Simulation summary

In experiments on unstrained NbO2 (I41/a), the volume is 11.72 Å³/atom (diffraction).
Task: estimate the PBEsol result for the niobium oxide NbO2 (I41/amd) (-1.5% biaxial strain in the (001) plane).
Answer: V/N 11.4 Å³/atom

Q: What does r²SCAN give for the Ca-Ni-Ga compound Ca3Ni8Ga (R3m) (at 5 GPa)?
A: The V/N is 13.6 Å³/atom.

Q: What does r2SCAN+rVV10 give for the Ti-V-Mo-Co compound Ti3V3MoCo (Fmmm)?
A: The V/N is 14.2 Å³/atom.

Experiment gives unstrained TiGe2 (Fddd) a volume of 15.97 Å³/atom (diffraction).
Q: What does PBEsol give for TiSi2-type TiGe2 (+0.5% biaxial strain in the (010) plane)?
A: The V/N is 15.6 Å³/atom.